Simulation summary

At the DFT (r2SCAN) level, cubic Y3GaN [Pm-3m] shows a ρ_calc of 5.476 g cm⁻³, a mean nearest-neighbour (NN) spacing of 2.565 angstrom, a lattice parameter along the a axis of 4.737 angstrom and an average distance from the Y site to its 2 nearest neighbors of 2.368 angstrom.
According to DFT (LDA), NiAu7 [Fm-3m] has a formation energy from the elements of 0.1 eV per atom.
At the r²SCAN+D3(BJ) level, monoclinic Ga3AlPN3 [Pm] (-1.6% [100] uniaxial strain) shows a computed smallest direct gap of 0.332 eV.
At the rev-vdW-DF2 level, hexagonal Ti2GeN [P6_3/mmc] shows a density of states within about 0.2 eV of the Fermi energy of 0.547 states/eV per atom.
At the hybrid DFT (HSE06) level, Ti6Al2O [P-3m1] (remark: without LO-TO splitting) shows a maximum zone-center phonon frequency (no LO-TO splitting) of 470 cm-1.
According to DFT (r2SCAN), orthorhombic TaMoCN [Pmn2_1] has a density of states within about 0.2 eV of the Fermi energy of 0.350 states/eV per atom.
At the PET-OMat-S (machine-learned potential) level, LiCuS [F-43m] shows a polycrystalline P-wave velocity of 5.603 km s⁻¹, an aggregate shear-wave velocity VS of 3.084 km s⁻¹ and a Debye characteristic temperature from elastic data of 422.1 K.
At the DFT (PBEsol) level, TiIrGeSi [Cmmm] (on the lattice of RuIrGeSi) shows a density of states within about 0.2 eV of the Fermi energy of 0.688 states/eV per atom.
At the r²SCAN+D4 level, monoclinic K2ZnCdSTe2 [Cm] (remark: doubtful: it includes the strain energy of another functional's geometry) shows an E_mix (ref. K2Cd2STe2 and K2Zn2STe2, both C2/m) of 7.205 meV per atom.
At the hybrid DFT (HSE06) level, tetragonal Cu2CaGeTe4 [I-42m] (under biaxial strain of -2.4% in the (100) plane) shows a unit-cell parameter c of 11.11 angstrom, a ρ_calc of 5.177 g cm⁻³, a mean nearest-neighbour (NN) spacing of 2.656 angstrom, a shortest Ge–neighbor distance in the first coordination shell of 2.586 angstrom, a longest center-to-vertex distance in the Ge coordination polyhedron of 2.586 angstrom and an out-of-plane strain ε⊥ for the (100) orientation of 3.049 %.
In the lab, LaTe2 (P4/nmm) shows a volume of 31.74 Å³/atom (diffraction). At the mBEEF level, orthorhombic LaTe2 [Pmmn] shows a volume per atom of 32 Å^3/atom.
According to PET-OMAD-S (machine-learned potential), tetragonal TaZnGa2 [P4/mmm] has a formation energy from the elements of -0.1 eV per atom.
According to DFT (r2SCAN), tetragonal BaPdGeSi2 [I4mm] has a (ρλ)_c of 26.54 10⁻¹⁶ Ω m².
At the DFT (PBEsol) level, orthorhombic Sc2HfO2 [Immm] shows a K0 of 159 GPa.
According to BEEF-vdW, cubic ZrPt4Sn [F-43m] has a lowest zone-centre optic mode frequency (negative when imaginary) of -73.55 cm-1.
According to WC, RbNaMg2Bi2 [P4mm] has a computed VBM–CBM gap of 0.2 eV.